Computed values

compound; symmetry; case; measured; functional; remark; result
zinc-blende ZnSe; #216; -1.5% biaxial strain in the (110) plane; unstrained ZnSe (F-43m): volume 22.76 Å³/atom (diffraction); Stillinger-Weber (force field); -; average volume per atom 22.4 Å³ per atom
NiAl3; #166; +1.5% biaxial strain in the (0001) plane; -; rev-vdW-DF2; doubtful; mean magnitude of the group velocity on the Fermi surface 6.214 10⁵ m/s
MgCd2HgTe4; Cm; -; -; DFT-LDA; doubtful: it includes the strain energy of another functional's geometry; E_form -0.40 eV atom⁻¹
Ga2TeSe; #160; -; GaTe0.5Se0.5 (alloy, monoclinic, C2/m): band gap 1.8 eV (nanostructure, photoluminescence); HSE06@PBE; -; calculated band gap 0.73 eV
GePb3C4; #25; -; -; rev-vdW-DF2; -; E_form 0.96 eV atom⁻¹
tetrataenite (FeNi); -; +2% biaxial strain in the (001) plane; unstrained FeNi (P4/mmm): volume 11.49 Å³/atom (diffraction); rSCAN; -; average volume per atom 11.3 Å³ per atom
In4Ga4SSe7; #156; +0.75% biaxial strain in the (0001) plane; -; PBE+D3(BJ); -; calculated band gap 0.36 eV
cassiterite (SnO2); -; -; formation enthalpy -138.7 kcal/mol (298 K, CO/CO2 equilibrium); RPBE; -; E_form -1.50 eV atom⁻¹
PbGeZr2O6; P4/mmm; -; -; GGA-PBEsol; -; average volume per atom 13.9 Å³ per atom
Sr3Ni2O5; Immm; +2.4% biaxial strain in the (100) plane, other dimensions held; -; rigid-ion Morse (force field); doubtful: it relaxed to a cell whose proportions differ from the given one's by over 8%; "E_strain 14.69 meV per atom; mean biaxial stress (tension positive) 6.282 GPa"
BAs; -; free-standing 2D crystal; -; GGA-PBE; -; in-plane ⟨Y_2D⟩ 116.6 N/m
CdSiSb2; #123; -; -; GGA-PBEsol; -; average volume per atom 22.7 Å³ per atom
PdAl2; #225; -; -; PET-OMAD-S (machine-learned potential); -; "shear modulus (VRH average) 44.61 GPa; isotropic Young's modulus in the Voigt–Reuss–Hill (VRH) scheme 119.3 GPa; single-crystal elastic constant C11 170.7 GPa; single-crystal elastic constant C12 97.45 GPa; single-crystal elastic constant C44 50.92 GPa; Hill-averaged Poisson ratio 0.337"
HfZr2SiO8; #82; -; -; GGA-PBE; -; "mass per unit volume 6.574 g/cm³; average nearest-neighbor distance 1.894 Å; a 4.983 Å; unit cell dimension c 10.52 Å; ⟨d_NN⟩ (Si site, 4-fold coordination) 1.678 Å"
WRuIrCo; #47; +0.75% uniaxial strain along [100]; -; MACE-MPA-0 (machine-learned potential); -; lowest optical-branch frequency at the BZ center (negative for an imaginary mode) 112.9 1/cm
SnCdTeSe; P1; on the lattice of SnGeTeSe; -; GGA-PBE; -; "average nearest-neighbor distance 2.851 Å; mean radius of the first coordination shell around the cadmium site 2.797 Å"